{"compound": "hexagonal ordered Ta0.5Nb0.5WS2Se2", "space_group": "#187", "system": "(0001) plane strained biaxially by +1.6%, remaining dimensions unchanged", "method": "optB88-vdW", "theoretical band-gap energy [eV]": 0.00}
{"compound": "monoclinic Sn2CoCr", "space_group": "#10", "method": "PBEsol", "mean atomic volume [Å^3/atom]": 17.6}
{"compound": "Sn2GeSiO8", "space_group": "P2/m", "system": "-3% biaxial strain in the (001) plane", "method": "PBEsol", "remark": "without LO-TO splitting", "highest Γ-point phonon frequency [1/cm]": 847}
{"compound": "trigonal ZrGeCl6", "space_group": "#162", "method": "rev-vdW-DF2", "mean atomic volume [Å^3/atom]": 28.2}
{"compound": "ZrFe4Al8", "space_group": "I4/mmm", "method": "PBE", "a [Å]": 8.587, "lattice constant c [Å]": 4.980, "experiment": "a = 8.631, c = 5.015 Å"}
{"compound": "Ca3Ga2O5Cl2", "space_group": "I4/mmm", "system": "+1% uniaxial strain along [110]", "method": "PBE+D3(BJ)", "theoretical band-gap energy [eV]": 2.53}
{"compound": "rock-salt PbSe", "method": "GW (G0W0 from LDA)", "theoretical band-gap energy [eV]": 0.52, "experiment": "band gap = 0.28 eV (direct)"}
{"compound": "hcp Ru", "method": "PBE", "mean atomic volume [Å^3/atom]": 13.7, "experiment": "volume = 13.57 Å³/atom (diffraction)"}
{"compound": "monoclinic ordered Sn0.75Ge0.25O2", "space_group": "#3", "system": "uniaxially strained by -1% along [010]", "method": "PBEsol", "maximum distance from O to its first-shell neighbors [Å]": 2.153, "⟨ε⊥⟩ [%]": 0.318}
{"compound": "4H-Au", "space_group": "P63/mmc", "method": "LDA", "remark": "doubtful", "average Fermi velocity [10⁵ m/s]": 13.53}
{"compound": "orthorhombic Zn2MgTe3", "space_group": "#44", "method": "mBJ", "CBM effective mass [m₀]": 0.20}
{"compound": "tetragonal In2CdSe4", "space_group": "#121", "method": "LAK", "remark": "doubtful: it includes the strain energy of another functional's geometry", "formation enthalpy [eV per atom]": -0.79}
{"compound": "trigonal ordered MgSe0.25Te0.75", "space_group": "#156", "system": "(0001) plane strained biaxially by +1%, remaining dimensions unchanged", "method": "PBE", "static relative permittivity": 8.2}
{"compound": "monoclinic ScB7N8", "space_group": "#8", "system": "uniaxially strained by +3% along [010]", "method": "SevenNet-0+D3(BJ) (machine-learned potential)", "mean atomic volume [Å^3/atom]": 9.4}
{"compound": "tetragonal HfTiCN", "space_group": "#119", "method": "MS2", "electronic density of states near the Fermi level (within about 0.2 eV) [states/eV per atom]": 0.290}
{"compound": "tetragonal FeS", "space_group": "#129", "method": "rev-vdW-DF2", "mean atomic volume [Å^3/atom]": 15.9, "experiment": "volume = 16.98 Å³/atom (diffraction)"}
{"compound": "orthorhombic ordered CoNiAs1.5P0.5", "space_group": "#25", "method": "LDA", "electronic density of states near the Fermi level (within about 0.2 eV) [states/eV per atom]": 0.618}
{"compound": "rhombohedral NbInO2", "space_group": "#166", "method": "PBEsol", "formation enthalpy [eV per atom]": -1.73}
{"compound": "monoclinic ordered Mg0.25Cd0.5Zn0.25O", "space_group": "#6", "system": "uniaxially strained by +3% along [001]", "method": "PBEsol", "maximum distance from Mg to its first-shell neighbors [Å]": 1.998, "⟨ε⊥⟩ [%]": -1.732}
{"compound": "tetragonal Ti2LaNaO6", "space_group": "#121", "system": "uniaxially strained by -0.75% along [001]", "method": "SevenNet-0 (machine-learned potential)", "elastic strain energy [meV/atom]": 0.521, "uniaxial normal stress (compression negative) [GPa]": -1.909}
{"compound": "Cs2PtC2", "space_group": "P-3m1", "method": "AM05", "mean atomic volume [Å^3/atom]": 29.1, "experiment": "volume = 28.71 Å³/atom (diffraction)"}
{"compound": "monoclinic SnNa2CPO7", "space_group": "#11", "method": "PBEsol", "electronic density of states near the Fermi level (within about 0.4 eV) [states/eV per atom]": 0.162}
{"compound": "hexagonal In3Co4Au", "space_group": "#187", "system": "external pressure of 5 GPa", "method": "MACE-MPA-0 (machine-learned potential)", "mean atomic volume [Å^3/atom]": 16.5}
{"compound": "alpha-cristobalite GeO2", "space_group": "P41212", "method": "PBEsol", "lowest optical-branch frequency at the BZ center (negative for an imaginary mode) [1/cm]": 69.83}
{"compound": "cubic Sn3Y", "space_group": "#225", "system": "external pressure of 2 GPa", "method": "PBEsol", "lowest optical-branch frequency at the BZ center (negative for an imaginary mode) [1/cm]": 82.06}
{"compound": "monoclinic Al6P3As2Sb", "space_group": "#5", "system": "shear strain of +2.4% between the [010] and [001] directions", "method": "PBEsol", "CBM effective mass [m₀]": 0.28}
{"compound": "orthorhombic PbTlI3", "space_group": "#63", "method": "PBE", "CBM effective mass [m₀]": 0.37}
{"compound": "rhombohedral AlSc3O6", "space_group": "#146", "method": "PBEsol", "remark": "doubtful", "CBM effective mass [m₀]": 2.52}
{"compound": "cubic TiO2", "space_group": "#227", "method": "RPBE", "compression modulus [GPa]": 88, "experiment": "TiO2 (tetragonal): bulk modulus = 210.6 GPa (single crystal, 293 K, Reuss value from single-crystal elastic constants)"}
{"compound": "zinc-blende Si0.5Ge0.5", "system": "shear strain of +1.12% between the [110] and [001] directions", "method": "PBEsol", "elastic strain energy [meV/atom]": 0.587, "shearing stress [GPa]": 0.783}
{"compound": "hexagonal MoSSe", "space_group": "#187", "system": "external pressure of 1 GPa", "method": "PBE+D3(BJ)", "lowest optical-branch frequency at the BZ center (negative for an imaginary mode) [1/cm]": 37.68}
{"compound": "Rb4PCl", "space_group": "P-6m2", "method": "revPBE", "electronic density of states near the Fermi level (within about 0.2 eV) [states/eV per atom]": 0.073}